Calculated properties

crystal  space group  system  method  remark  result  lab value
CdZnSe2  R3m  -  PBE  -  volume 26.5 Å³ per atom  -
Cs2CdHgBr6 (cesium cadmium mercury bromide)  Fm-3m, No. 225  -  PBE+D3(BJ)  -  highest zone-centre vibration of the computed cell 172.4 cm⁻¹  -
C15 CsBi2  -  -  PBE  doubtful  density of states within about 0.4 eV of the Fermi level 0.362 states/eV per atom  -
α-titanium  P6_3/mmc, No. 194  -  PBE  -  density of states within about 0.2 eV of the Fermi level 1.044 states/eV per atom; mean Fermi velocity 2.798 10⁵ m/s  -
Hf3CN2  P-3m1, No. 164  V_C (q = 0), calculated in a cell of 24 atoms  PBE  -  density of states within about 0.4 eV of the Fermi level 0.276 states/eV per atom  -
BaZrO3  P63/mmc  P substituting for O (6-fold site), 1 in 18  PBEsol  -  lattice constant a 5.983 Å; lattice constant c 15.01 Å; mean distance from the doped site to its 2 nearest neighbours 2.706 Å; change in volume per atom 2.386 %  -
(110) rocksalt lutetium monoselenide surface  Fm-3m, No. 225  slab thickness = 15.9 Å  PET-OMat-S (machine-learned potential)  -  surface energy 0.59 J/m²  -
zincblende gallium nitride  -  -  PBE  -  volume 11.8 Å³ per atom  GaN (P63mc): volume = 11.52 Å³/atom (diffraction)
In2AlGaSn8P4  P-6m2, No. 187  -  PBEsol  -  formation energy 0.02 eV per atom  -
O3-NaTiO2  R-3m  (11-20) surface, 9.0 Å film  SevenNet-0 (machine-learned potential)  -  surface energy 0.74 J/m²  -
Ta2V3CN4  I4/mmm  -  PBE  -  density of states within about 0.2 eV of the Fermi level 0.617 states/eV per atom  -
SnGeSb4Te8  P2/m  sheet, 1 layer  rev-vdW-DF2  doubtful  cleavage energy 0.35 J/m²  -
Mo4SSe3Te4  Pm, No. 6  V_Se (q = 0) (site 3 of 3), calculated in a cell of 24 atoms  LDA  -  net spin moment of the cell 0.000 μB; largest spin moment on one atom 0.000 μB  -
KLaTi2O6  I-42m  -  HSE03  -  calculated smallest direct gap 3.233 eV  -
TaNbO5  Pm  W substituting for Ta, under +2.4% of biaxial strain in the (001) plane (on the ordered crystal's own axes), 1 in 4  PBEsol  doubtful  substitution energy 2.85 eV  -
W2MoSi6 (tungsten molybdenum silicide)  C222, No. 21  (001) surface plane, slab thickness = 13.3 Å  PBEsol  doubtful: it includes the strain energy of another functional's geometry  surface energy 2.35 J/m²  -
ThAu2Al2  P4/nmm  La substituting for Th, 25% La  LDA  doubtful  density of states within about 0.4 eV of the Fermi level 0.447 states/eV per atom  -
CoPtNi intermetallic  Imm2, No. 44  (010) surface plane, slab thickness = 8.9 Å  PBEsol  -  net magnetic moment 1.01 μB per atom  -
rock-salt ZnO  Fm-3m  (110) surface, 15.1 Å film  WC  doubtful: the gap is so narrow that the bands may be crossed or inverted  calculated band gap 0.10 eV  bulk ZnO (P63mc): band gap = 3.4 eV (298 K)
barium calcium tungstate (Ba2CaWO6)  I4/m, No. 87  V_Ba (q = 0), calculated in a cell of 30 atoms  PBEsol  -  net spin moment of the cell 1.998 μB; largest spin moment on one atom 0.256 μB  -
W2MoGe2Si4  Imm2  -  r2SCAN  doubtful: it includes the strain energy of another functional's geometry  formation energy -0.20 eV per atom  -
C54 TiGe2  Fddd  (100) surface, 3.8 Å film  PET-OMat-S (machine-learned potential)  -  surface energy 1.34 J/m²  -
(010) Ti2N2O surface  Cc, No. 9  slab thickness = 7.7 Å  PBE  -  ionization potential 6.26 eV  -
SnGeSi  P3m1, No. 156  -  WC  -  density of states within about 0.4 eV of the Fermi level 0.100 states/eV per atom  -
2H-silicon carbide  P6_3mc, No. 186  -  PBEsol  -  lattice constant a 3.076 Å; lattice constant c 5.048 Å  a = 3.082, c = 5.039 Å (α, hexagonal)
strontium orthotitanate (Sr2TiO4)  Fmmm, No. 69  V_Ti (q = 0), -2% biaxial strain in the (110) plane of the ordered structure, 35-atom supercell, referenced to the pure elements  PBE  -  formation energy 14.42 eV  -
(11-20) CuPt-ordered Ga2PAs surface  -  slab thickness = 7.8 Å  PBE  -  surface energy 0.62 J/m²  -
Al2Ga2PAs2Sb  Cm, No. 8  -  PBEsol  -  bulk modulus 68 GPa  -
lutetium oxide (Lu2O3)  P-3m1, No. 164  (0001) surface plane, slab thickness = 11.3 Å  HSE06@PBE  -  electron affinity 2.18 eV  Lu2O3 (Ia-3): electron affinity = 2 eV
NbSnS4 (niobium tin sulfide)  P-3m1, No. 164  Te_S (next to 3 Nb), 1 out of 16  PBE+D3(BJ)  -  lattice constant a 3.521 Å; lattice constant c 11.67 Å; mean distance from the doped site to its 3 nearest neighbours 2.819 Å; change in volume per atom 2.828 %  -
molybdenum phosphide (MoP)  P6_3/mmc, No. 194  V_Mo (q = 0) (site 1 of 2), Mo-rich environment, 32 atoms per supercell  PBEsol  -  formation energy 2.77 eV  -
TaMo5 intermetallic  P4/mmm, No. 123  -  PBE  -  volume 16.2 Å³ per atom  -